Computed values

| formula | symmetry | system | method | remark | result | expt. |
|---|---|---|---|---|---|---|
| MoFeB₂ | Pnma | - | r2SCAN meta-GGA | - | electronic density of states near the Fermi level (within about 0.4 eV) 0.507 states/eV per atom | - |
| B₄P₃As | I4̄2m | -2% uniaxial strain along [001] | DFT (PBEsol) | doubtful | average electronic part of the relative permittivity 9.576; polarization-averaged long-wavelength refractive index 3.095 | - |
| Ge₃Pb₆C | R3m | - | r2SCAN meta-GGA | - | density 7.839 g/cm³; ⟨dNN⟩ 2.584 Å; unit-cell edge length a 4.390 Å; c-axis length 56.10 Å; average distance from the Pb site to its first coordination shell 2.785 Å | - |
| GeSe2 | I-42d | at 4 GPa | DFT (PBEsol) | - | electron effective mass m* 0.34 mₑ | - |
| CdPb₄S₅ | I4/mmm | +2% uniaxial strain along [100] | r2SCAN meta-GGA | - | volume per atom 25.9 Å3/atom | - |
| Ir2Ga5 | C2/c | -1% uniaxial strain along [010] | HSE03 | - | electronic density of states near the Fermi level (within about 0.4 eV) 0.146 states/eV per atom; ΔE vs. the undeformed cell 0.984 meV/atom; uniaxial stress (+ tensile, − compressive) -1.920 GPa | - |
| Ba₃SnS₄ | P4/mmm | - | DFT (PBEsol) | - | electron effective mass m* 0.21 mₑ | - |
| CoNiB | Aem2 | -0.75% biaxial strain in the (100) plane | PET-OMat-S (machine-learned potential) | - | ΔE vs. the undeformed cell 1.434 meV/atom; mean biaxial stress (tension positive) -3.531 GPa | - |
| IrPt₁₂Ga₃ | P4/mmm | - | DFT (PBEsol) | - | volume per atom 14.8 Å3/atom | - |
| TaNbN2 | Imm2 | +1.6% biaxial strain in the (001) plane | PET-MAD-S 1.6 (machine-learned potential) | - | ΔE vs. the undeformed cell 10.68 meV/atom; mean biaxial stress (tension positive) 9.682 GPa | - |
| LaTiNi₂Ge₂ | P3̄m1 | - | PET-OMat-S (machine-learned potential) | - | Hill-averaged shear modulus GH 53.82 GPa; Young's modulus E in the Hill approximation 137.9 GPa; elastic constant C11 209.0 GPa; elastic constant C12 82.64 GPa; elastic constant C13 55.24 GPa; elastic constant C33 158.6 GPa | - |
| NbTaGe | I4/mmm | - | PET-OMat-S (machine-learned potential) | - | elastic constant C44 27.08 GPa; polycrystalline Poisson's ratio ν (Hill average) 0.407 | - |
| ordered Si₀.₅Ge₀.₁₂₅Sn₀.₃₇₅ | P3m1 | +1.6% biaxial strain in the (0001) plane, other dimensions held | r2SCAN meta-GGA | - | electronic density of states near the Fermi level (within about 0.2 eV) 0.025 states/eV per atom; ΔE vs. the undeformed cell 6.463 meV/atom; mean biaxial stress (tension positive) 2.503 GPa | - |
| tetragonal perovskite KNbO₃ | - | +3.6% shear strain between [110] and [001] | r2SCAN0 | - | calculated minimum direct band gap 5.478 eV | - |
| ZnHg₃STe₃ | Pmm2 | - | PET-OMAD-S (machine-learned potential) | - | volume per atom 30.2 Å3/atom | - |
| CoGe | P6₃/mmc | started as wurtzite | DFT (PBEsol) | - | volume per atom 15.8 Å3/atom | - |
| MgHg₂S₃ | Cm | Cm order | HSE06 hybrid DFT | - | energy relative to the Cc ordering 2.017 meV/atom | - |
| Mg₃PbH₂ | Cmcm | - | SevenNet-l3i5 (machine-learned potential) | doubtful: it relaxed to a cell whose proportions differ from the given one's by over 8%; without LO-TO splitting | highest phonon wavenumber at q = 0 (without LO–TO splitting) 1046 cm-1 | - |
| CaAg6Sb2 | P4/mmm | - | DFT (PBEsol) | - | electronic density of states near the Fermi level (within about 0.2 eV) 0.328 states/eV per atom; elastic constant C12 47.93 GPa; elastic constant C13 68.20 GPa; elastic constant C44 19.86 GPa | - |
| TiAlO₃ | Pnma | +3% uniaxial strain along [010] | r2SCAN meta-GGA | - | magnetic moment 0.20 Bohr magnetons per atom | - |
| 1T-Nb2CS2 | P-3m1 | at 1 GPa | DFT-LDA | - | volume per atom 15.0 Å3/atom | Nb2CS2 (P-3m1) at ambient pressure: volume = 15.82 Å³/atom (diffraction) |
| GaS | R-3m | -1.2% uniaxial strain along [11-20] | DFT-LDA | - | volume per atom 20.8 Å3/atom | unstrained GaS (P63/mmc): volume = 21.57 Å³/atom (diffraction) |
| Ni₂Cu₃ | Immm | +2% biaxial strain in the (100) plane | HSE06 hybrid DFT | - | magnetic moment 0.35 Bohr magnetons per atom | - |
| LiZrIrSi | F-43m | on the lattice of LiTiIrSi | r2SCAN meta-GGA | - | calculated minimum direct band gap 2.404 eV | - |